First-principles data

1. AgGaMg₂Te₄ (space group I4̄2m, tetragonal), +1.5% uniaxial strain along [001]: HSE (remark: without LO-TO splitting) highest Γ-point phonon frequency 260 cm^-1
2. ZnHg2Te3 (space group I-4m2): r²SCAN (remark: without LO-TO splitting) highest Γ-point phonon frequency 169 cm^-1
3. BaCu₃O₄ (space group Cmmm, orthorhombic), +2% biaxial strain in the (010) plane: PET-OMat-S (machine-learned potential) (remark: without LO-TO splitting) highest Γ-point phonon frequency 510 cm^-1
4. half-Heusler BiRhTi: PET-OMAD-S (machine-learned potential) (remark: without LO-TO splitting) highest Γ-point phonon frequency 206 cm^-1
5. ReIr5 (space group Cmmm): r²SCAN (remark: without LO-TO splitting) highest Γ-point phonon frequency 207 cm^-1
6. La2GaAl2Ge (space group P-6m2), -0.5% biaxial strain in the (0001) plane: HSE (remark: without LO-TO splitting) highest Γ-point phonon frequency 360 cm^-1
7. B2 InLa: r²SCAN (remark: without LO-TO splitting) highest Γ-point phonon frequency 100 cm^-1
8. ordered Hf₀.₅Ti₀.₅Ni₃ (space group Cmmm, orthorhombic): r²SCAN (remark: without LO-TO splitting) highest Γ-point phonon frequency 256 cm^-1
9. Bi₂HfMgO₆ (space group R3, rhombohedral), +3% shear strain between [11-20] and [0001]: GGA-PBEsol (remark: without LO-TO splitting) highest Γ-point phonon frequency 677 cm^-1
10. cotunnite-type lead bromide, at 4 GPa: r²SCAN (remark: without LO-TO splitting) highest Γ-point phonon frequency 158 cm^-1
11. Al₂N₄ScY (space group P4mm, tetragonal): LC-ωPBE (remark: without LO-TO splitting) highest Γ-point phonon frequency 869 cm^-1
12. BaHMgP (space group P6₃mc, hexagonal), -3% biaxial strain in the (0001) plane, other dimensions held: r²SCAN (remark: without LO-TO splitting) highest Γ-point phonon frequency 1226 cm^-1
13. InGa2P3 (space group Cmc21), +2.4% biaxial strain in the (100) plane, other dimensions held: r²SCAN (remark: without LO-TO splitting) highest Γ-point phonon frequency 358 cm^-1
14. ScIr2Ga (space group Fm-3m): LDA (remark: without LO-TO splitting) highest Γ-point phonon frequency 298 cm^-1
15. CuPdSnZr (space group F4̄3m, cubic): vdW-DF3-opt1 (remark: without LO-TO splitting) highest Γ-point phonon frequency 165 cm^-1
16. α-molybdenum ditelluride: rVV10 (remark: without LO-TO splitting) highest Γ-point phonon frequency 273 cm^-1; vs observed: highest zone-centre phonon 290 cm⁻¹ (micro-Raman)
17. ordered Ti₀.₅Zr₀.₅SnAs (space group P4mm, tetragonal): PET-MAD-S 1.6 (machine-learned potential) (remark: without LO-TO splitting) highest Γ-point phonon frequency 231 cm^-1
18. Ba₄Cu (space group Pm3̄m, cubic), on the lattice of Ba4Pt: r²SCAN (remark: without LO-TO splitting) highest Γ-point phonon frequency 120 cm^-1
19. ordered Ba₀.₅Sr₀.₅SnSe₂ (space group P2/m, monoclinic): r²SCAN (remark: without LO-TO splitting) highest Γ-point phonon frequency 148 cm^-1
20. BaHfBi2 (space group R-3m): HSE (remark: without LO-TO splitting) highest Γ-point phonon frequency 127 cm^-1
21. L21 AlPd₂Zr, +3% biaxial strain in the (001) plane: HSE (remark: without LO-TO splitting) highest Γ-point phonon frequency 266 cm^-1
22. BaCdCu₂Zn (space group I4̄m2, tetragonal): HSE (remark: without LO-TO splitting) highest Γ-point phonon frequency 143 cm^-1
23. A15 AuV₃, +0.8% biaxial strain in the (110) plane: r²SCAN (remark: without LO-TO splitting) highest Γ-point phonon frequency 240 cm^-1
24. InSbSn (space group P6₃mc, hexagonal), -2.4% uniaxial strain along [0001]: PET-OMAD-S (machine-learned potential) (remark: without LO-TO splitting) highest Γ-point phonon frequency 129 cm^-1